Calculated properties

Formula & Space group & System & Functional & Remark & Result & lab value \\
\hline
LiScPdSn & F$\bar{4}$3m & neutral $\mathrm{Sc_{Li}}$ center, 32-atom host supercell & TM & doubtful: the moment doesn't fit the electron count, so bands are partly filled on this k-mesh & net spin moment of the cell 0.903 μB; largest spin moment on one atom 0.346 μB & - \\
Sr2Au2PAs & P-6m2 & neutral Li interstitial, 24-atom cell, from the pure elements & LDA & doubtful: it includes the strain energy of another functional's geometry & formation energy 0.93 eV & - \\
VGa3 & I4/mmm & (100) surface, 5.5 Å film & r2SCAN & doubtful: the cell may not be fully relaxed & magnetic moment 0.44 μB/atom & - \\
Hf$_{2}$TiCrC$_{4}$ (010) & C2/m & 7.8 Å thick & PBEsol & - & magnetic moment 0.00 μB/atom & - \\
magnesium metavanadate & C2/c & - & SevenNet-l3i5 (machine-learned potential) & - & volume 14.4 Å³/atom & MgV2O6 (C2/m): volume 11.28 Å³/atom (diffraction) \\
LiSc$_{2}$NbO$_{6}$ & R3 & neutral $\mathrm{V_{Nb}}$ center, 40-atom cell, μ$_{i}$ = μ$_{i}$(pure element) & HSE06 & - & formation energy 17.10 eV & - \\
Ta$_{3}$Ru (110) & Fm$\bar{3}$m & 4.5 Å thick & r2SCAN & - & surface energy 2.60 J/m2 & - \\
Fr$_{2}$PtH$_{4}$ & I4/mmm & neutral $\mathrm{V_{H}}$ center, 28-atom cell, μ$_{i}$ = μ$_{i}$(pure element) & HSE06 & doubtful: it includes the strain energy of another functional's geometry & formation energy 1.47 eV & - \\
ScInS$_{3}$ & P2$_{1}$/m & 2D sheet, 1L & HSEsol & - & ionization potential 7.12 eV & - \\
CaPtGa & P$\bar{6}$m2 & neutral $\mathrm{Ga_{Ca}}$ center, 36-atom host supercell & HISS & - & density of states within about 0.4 eV of the Fermi level 0.411 states/eV per atom & - \\
Ta12V & R-3m & - & PBEsol & - & density of states within about 0.4 eV of the Fermi level 0.883 states/eV per atom & - \\
SrLaRu2Si2 & P4mm & neutral La vacancy, 24-atom cell & PBEsol & - & density of states within about 0.4 eV of the Fermi level 0.558 states/eV per atom & - \\
Nb$_{5}$Ga$_{3}$ & - & (101) slab, ≈11 Å thick, Nb → W substitution at the outermost Nb sites & HISS & - & density of states within about 0.2 eV of the Fermi level 0.531 states/eV per atom & - \\
CsRbNa2SeS & Imm2 & - & MACE-MPA-0 (machine-learned potential) & - & volume 31.6 Å³/atom & - \\
La$_{2}$PdAs (001) & Cmcm & 8.7 Å thick & PBEsol & - & surface energy 1.17 J/m2 & - \\
CaLa$_{2}$Zn (110) & P4mm & 12.9 Å thick & v2-sregTM & - & density of states within about 0.2 eV of the Fermi level 1.190 states/eV per atom & - \\
ordered Hf$_{0.75}$Ti$_{0.25}$C & C2/m & $\mathrm{Ta_{Ti}}$ center, substitution level 1/6 & BEEF-vdW & doubtful: it includes the strain energy of another functional's geometry & substitution energy -0.20 eV & - \\
Ta2Nb4As3P3 & Cm & W substituting for Nb (site 1 of 4), 1 in 12 & HSE06 & - & substitution energy 1.55 eV & - \\
IrAl3 & P63/mmc & Pb substituting for Al (3-fold site), 4.17% Pb & r2SCAN & - & density of states within about 0.4 eV of the Fermi level 0.157 states/eV per atom & - \\
barium indate & C2/m & $\mathrm{K_{Ba}}$ center, doped with 25% potassium & PBEsol & - & net spin moment of the cell 1 μB; largest spin moment on one atom 0.494 μB & - \\
ordered CdS$_{0.375}$Se$_{0.375}$Te$_{0.25}$ & Pm & neutral $\mathrm{H_{i}}$ center, 32-atom cell, μ$_{i}$ = μ$_{i}$(pure element) & HSE06 & doubtful: it includes the strain energy of another functional's geometry & formation energy 1.94 eV & - \\
Sc7Ge2Te2 & Imm2 & (010) surface, 13.7 Å film & PBEsol & - & work function 3.81 eV & - \\
Hf2Co3Si4 & P21/c & (001) surface, 9.6 Å film & PBEsol & - & surface energy 2.53 J/m2 & - \\
Ag$_{2}$MnF$_{6}$ & C2/m & - & PBEsol & - & lattice constant a 5.451 Å; lattice constant b 9.186 Å; lattice constant c 4.847 Å; β of the conventional cell 91.54 ° & - \\
Ti$_{5}$Se$_{4}$ & I4/m & $\mathrm{Br_{Se}}$ center, substitution level 1/12 & r2SCAN+SOC & - & density of states within about 0.4 eV of the Fermi level 0.708 states/eV per atom & - \\
Mg14CuAl & P-6m2 & - & r2SCAN & - & lattice constant a 6.224 Å; lattice constant c 10.03 Å & - \\
LaZnSi & I4$_{1}$md & - & r2SCAN & - & volume 22.5 Å³/atom & - \\
TaW$_{3}$S$_{2}$Se$_{6}$ & P$\bar{6}$m2 & - & r2SCAN+D3(BJ) & - & density of states within about 0.4 eV of the Fermi level 0.167 states/eV per atom & - \\
Sr5Ge2Sb & Fmmm & - & r2SCAN & - & lattice constant a 11.78 Å; lattice constant b 11.78 Å; lattice constant c 15.56 Å & - \\
RbK2Cu3As2 & R-3m & Sn substituting for As, 1 in 8 & r2SCAN50 & doubtful & calculated widest gap near the Fermi level 2.638 eV; calculated gap between filled and empty levels 2.638 eV & - \\
Ta$_{3}$AsP$_{2}$ (11$\bar{2}$0) & P$\bar{6}$m2 & 6.6 Å thick & MACE-MPA-0 (machine-learned potential) & - & surface energy 1.93 J/m2 & - \\
ScAg$_{2}$InO$_{4}$ (11$\bar{2}$0) & P$\bar{3}$m1 & 8.1 Å thick & HSE06 & - & calculated smallest direct gap 2.268 eV & - \\